{"formula": "AgCd2FeO4", "sg": "P2/m", "xc": "DFT (PBEsol)", "lattice parameter along the a axis [Å]": 5.650, "b lattice parameter [Å]": 3.115, "length of lattice vector c [Å]": 5.802, "crystal density [g/cm3]": 7.576, "mean distance to the closest neighbouring atom [Å]": 2.106, "β angle of the conventional unit cell [deg]": 103.7}
{"formula": "wurtzite indium antimonide", "sg": "P63mc", "case": "at 0.5 GPa", "xc": "DFT (PBE)", "lattice parameter along the a axis [Å]": 4.663, "length of lattice vector c [Å]": 7.673, "crystal density [g/cm3]": 5.439, "mean distance to the closest neighbouring atom [Å]": 2.860, "mean bond length between the Sb site and its 4 nearest neighbours [Å]": 2.863, "experiment": "InSb (P63mc): a = 4.571, c = 7.522 Å (nanostructure, X-ray diffraction); InSb (cubic -43m, F-43m) at ambient pressure: density 5770 kg/m³"}
{"formula": "LiCo2O4", "sg": "Imma", "xc": "DFT (PBEsol)", "lattice parameter along the a axis [Å]": 5.555, "b lattice parameter [Å]": 5.659, "length of lattice vector c [Å]": 7.990, "crystal density [g/cm3]": 4.992, "mean distance to the closest neighbouring atom [Å]": 1.838}
{"formula": "B20 cobalt monosilicide", "sg": "P213", "xc": "DFT (r2SCAN)", "lattice parameter along the a axis [Å]": 4.383, "crystal density [g/cm3]": 6.864, "mean distance to the closest neighbouring atom [Å]": 2.293, "minimum first-shell coordination distance d_min of Si [Å]": 2.293, "maximum distance from Si to its first-shell neighbors [Å]": 2.712, "experiment": "a = 4.447 Å (FeSi type (B20), X-ray diffraction), density 6.6 g/cm³ (cubic)"}